Calculated properties

Within DFT (PBE), trigonal CaMn2Sb2 [P-3m1] (pressurized to 4 GPa) is found to have a volume of 24 Å³/atom.
trigonal MgZnSe2 [P3m1] was studied in MACE-MPA-0 (machine-learned potential), where its volume equals 25 Å³/atom.
Within DFT-LDA, CuGaS2 [R3m] is found to have a volume of 17 Å³/atom. In experiments on CuGaS2 (I-42d), the volume is 18.72 Å³/atom (diffraction).
Within DFT-LDA, RbZn4As3 [P4/mmm] (-0.75% biaxial strain in the (001) plane) is found to have a volume of 21 Å³/atom. Experiment gives unstrained RbZn4As3 (P4/mmm) a volume of 22.52 Å³/atom (200 K, diffraction).
trigonal C7Si5 [P3m1] was studied in SevenNet-l3i5 (machine-learned potential), where its volume equals 10 Å³/atom.
rhombohedral GaAl3O6 [R32] (R32 site ordering, fraction of unlike pairs = 50%) was studied in MACE-MPA-0+D3(BJ) (machine-learned potential), where its volume equals 9 Å³/atom.
Within DFT (PBEsol), GaScO3 [R-3] (-1.5% uniaxial strain along [11-20]) is found to have a volume of 11 Å³/atom.
NiCdGa4Bi4 [C222] (at 4.5 GPa) was studied in PET-OMat-S (machine-learned potential), where its volume equals 24 Å³/atom.
Within PET-OMat-S (machine-learned potential), Pb2BiSbS6 [C2/m] is found to have a volume of 26 Å³/atom.
Within DFT (PBE), FeMn [Pm-3m] is found to have a volume of 11 Å³/atom.
Within PET-OMat-S (machine-learned potential), rhombohedral YHg [R-3m] is found to have a volume of 28 Å³/atom. Measurements on YHg (Pm-3m) find a volume of 24.92 Å³/atom (diffraction).
B5AlN6 [P31m] was studied in DFT (PBE), where its volume equals 7 Å³/atom.
Within PET-OMat-S (machine-learned potential), tetragonal Hg5S4Se [I-4m2] is found to have a volume of 28 Å³/atom.
rhombohedral BiSbS3 [R3m] was studied in PET-OMat-S+D3(BJ) (machine-learned potential), where its volume equals 25 Å³/atom.
orthorhombic InGa2AlSb4 [Pmm2] was studied in PET-OMAD-S (machine-learned potential), where its volume equals 30 Å³/atom.
Within DFT (PBEsol), rhombohedral HgGaAlO4 [R3m] is found to have a volume of 11 Å³/atom.
cubic perovskite SrNbO3 was studied in MACE-MPA-0 (machine-learned potential), where its volume equals 14 Å³/atom. As measured, SrNbO3 (Pnma) has a volume of 13.07 Å³/atom (diffraction).
trigonal SnGe7 [P3m1] (biaxial ε∥ = +3%, (0001) plane) was studied in DFT (PBEsol), where its volume equals 25 Å³/atom.
Within DFT (PBE), TaVCrC [P-3m1] is found to have a volume of 12 Å³/atom.
tetragonal WMoO6 [P4mm] (biaxial ε∥ = +1%, (001) plane) was studied in r2SCAN meta-GGA, where its volume equals 14 Å³/atom.
Within DFT (PBE), tetragonal TiGeO4 [P-42_1m] (biaxial ε∥ = -1.5%, (001) plane) is found to have a volume of 10 Å³/atom.
monoclinic ZnCd3S4 [Cm] (ε_[001] = +2%, uniaxial) was studied in PET-OMat-S (machine-learned potential), where its volume equals 25 Å³/atom.
Within Stillinger-Weber (force field), trigonal CdZnSSe [P3m1] (biaxial ε∥ = -1%, (0001) plane) is found to have a volume of 23 Å³/atom.
Within vdW-DF-cx, trigonal Li3In2 [P-3m1] is found to have a volume of 21 Å³/atom. As measured, Li3In2 (R-3m) has a volume of 19.18 Å³/atom (diffraction).